DFT-PBEsol predicts that WPt5 in Cmmm, No. 65 has a formation enthalpy of -0.22 eV per atom.
r²SCAN+D3(BJ)-ATM predicts that molybdenum at the silicon position in stannite-type Cu2HgSiTe4 (1-in-5 replacement) has a substitutional energy of 1.05 eV.
WC gives a (010) slab of FeSbSe in P21/c, No. 14 (film 6.0 angstroms in thickness) (remark: doubtful: it includes the strain energy of another functional's geometry) an E_surf of 1.18 J/m2.
DFT-r2SCAN predicts that Mn2Pt9Sn in P4/mmm, No. 123 has a unit-cell parameter a of 3.955 Å and a c lattice constant of 11.83 Å.
DFT-HSE06 predicts that the (100) surface of Au3SnSb2 in I4/mmm (8.0 Å film) has a workfunction of 4.62 eV.
HSEsol gives a neutral V vacancy (site 3 of 7) in V13Mo3 in Amm2 (32-atom cell) an average DOS within approximately ±0.4 eV of the Fermi level of 0.990 states/eV per atom.
DFT-PBEsol gives tantalum at the indium position in D019 Ti3In (1-in-6 replacement) a substitutional energy of 1.11 eV.
DFT-r2SCAN predicts that Au substituting for Ru in NbRuNiAl in F-43m (1 in 8) has a unit-cell parameter a of 6.104 Å, an average distance from the impurity site to the 8 nearest atoms of 2.687 Å and a relative variation of the volume per atom of 1.214 %.
DFT-PBEsol predicts that the (10-11) surface of Ti2Ta in P6/mmm (6.8 Å film) (remark: doubtful: the cells may differ in a second way, such as a distortion that only some of them made, so their differences needn't come from the stated change) has an E_surf of 2.17 J/m2.
PET-OMat-S (machine-learned potential) gives SrNi2Si in Pmmn, No. 59 a formation enthalpy of -0.49 eV per atom.
v2-sregTM predicts that Au5Ag2In6Sb2 in P1, No. 1 has an average DOS within approximately ±0.4 eV of the Fermi level of 0.320 states/eV per atom.
DFT-HSE06 gives a (11-20) thin film of PdSe2 (palladium diselenide) (≈8 Å thick, Pd → Pt substitution at the outermost Pd sites) a workfunction of 5.13 eV.
DFT-HSE06 gives a (10-10) slab of Cu5In in P-62m, No. 189 (film 15.9 angstroms in thickness) a workfunction of 4.26 eV.
DFT-HSE06 gives a neutral silicon antisite on the germanium site (site 3 of 5) in ordered Sn0.25Ge0.625Si0.125 in Pmm2, No. 25 (32 atoms per supercell, pure elements as reference) (remark: doubtful: it includes the strain energy of another functional's geometry) an E_form of 0.10 eV.
When MnNi3 (Pm-3m) is measured, the ordered moment is 3.5 μB (for Mn, neutron diffraction). BEEF-vdW predicts that L12 MnNi3 has an average DOS within approximately ±0.4 eV of the Fermi level of 1.026 states/eV per atom, an electron spin polarization in an energy window around E_F of 8.69 % and a maximum spin magnetic moment on a single atom of 3.184 μ_B.
HSE06@PBE predicts that HfSnGeSiO8 in Imm2, No. 44 has a theoretical bandgap energy of 4.13 eV.
DFT-HSE06 predicts that a (010) slab of AgTeSe4 in P2/c, No. 13 (film 7.9 angstroms in thickness) has a theoretical bandgap energy of 0.00 eV.
DFT-r2SCAN gives vanadium at the hafnium position in SrHfO3 (strontium hafnium oxide) in R-3c, No. 167 (1-in-6 replacement) (remark: doubtful) a substitutional energy of 3.56 eV.
HISS predicts that a (001) slab of GdLuO3 in Pnma, No. 62 (film 5.6 angstroms in thickness) has a maximum spin magnetic moment on a single atom of 6.943 μ_B.
DFT-r2SCAN predicts that In substituting for Ga in GaSi3C3N in Pm (1 in 4) has a theoretical maximum gap around the Fermi energy of 2.967 eV and a theoretical energy gap between occupied and unoccupied states of 2.967 eV.
AM05 gives the (110) surface of MgZrZn2 in Fm-3m (16.1 Å film) an average DOS within approximately ±0.2 eV of the Fermi level of 0.444 states/eV per atom.
r²SCAN+rVV10 gives carbon at the nitrogen position (site 7 of 7) in Ga4Al3N7 in R3m, No. 160 (14.3% C doping) (remark: doubtful) a cell spin magnetic moment of 0.237 μ_B and a maximum spin magnetic moment on a single atom of 0.115 μ_B.
SevenNet-0 (machine-learned potential) gives bismuth at the cadmium position in Cd2HgO3 in R-3m, No. 166 (1-in-8 replacement) a substitutional energy of -0.36 eV.
DFT-PBEsol gives Zr2VTe4 in C2/m, No. 12 a formation enthalpy of -0.76 eV per atom.
DFT-PBEsol gives a neutral Fe vacancy in Yb2FeS4 in Fd-3m (28-atom cell, from the pure elements) (remark: doubtful) an E_form of 2.46 eV.
DFT-HSE06 gives a (0001) thin film of VSn2 (≈7 Å thick, Sn → Pb substitution at the outermost Sn sites) a theoretical bandgap energy of 0.00 eV.
TM predicts that AgSb2Te4 in R-3m, No. 166 (remark: doubtful: it includes the strain energy of another functional's geometry) has a formation enthalpy of -0.10 eV per atom.
SevenNet-0 (machine-learned potential) gives AgZnGaS3 in Cm, No. 8 (remark: without LO-TO splitting) an ω_max(Γ) of 332 cm-1.
Measurements on undoped Cu2CdSnSe4 (I-42m) find a band gap of 0.98 eV. PBEsol0 gives silicon at the tin position in stannite-type copper cadmium tin selenide (12.5% Si doping) (remark: doubtful: differences from other cells or methods may come from unequal k-meshes, smearings or other settings) a theoretical maximum gap around the Fermi energy of 1.474 eV and a theoretical energy gap between occupied and unoccupied states of 1.474 eV.
DFT-r2SCAN gives bismuth at the arsenic position in Li4SrAs2 in R-3m, No. 166 (1-in-14 replacement) a unit-cell parameter a of 4.431 Å, a c lattice constant of 24.18 Å, an average distance from the impurity site to the 7 nearest atoms of 2.809 Å and a relative variation of the volume per atom of 1.953 %.
In experiments on AlAs (F-43m), the band gap is 2.16 eV (approximate). r²SCANh gives zincblende aluminium arsenide in F-43m, No. 216 a theoretical maximum gap around the Fermi energy of 2.262 eV and a theoretical energy gap between occupied and unoccupied states of 2.262 eV.
r²SCAN+rVV10 predicts that a neutral lead antisite on the iron site in Ba3Fe2PbO9 in P-3m1, No. 164 (supercell of 30 atoms) has an average DOS within approximately ±0.4 eV of the Fermi level of 0.070 states/eV per atom, an electron spin polarization in an energy window around E_F of 89.26 %, a cell spin magnetic moment of 12 μ_B and a maximum spin magnetic moment on a single atom of 3.427 μ_B.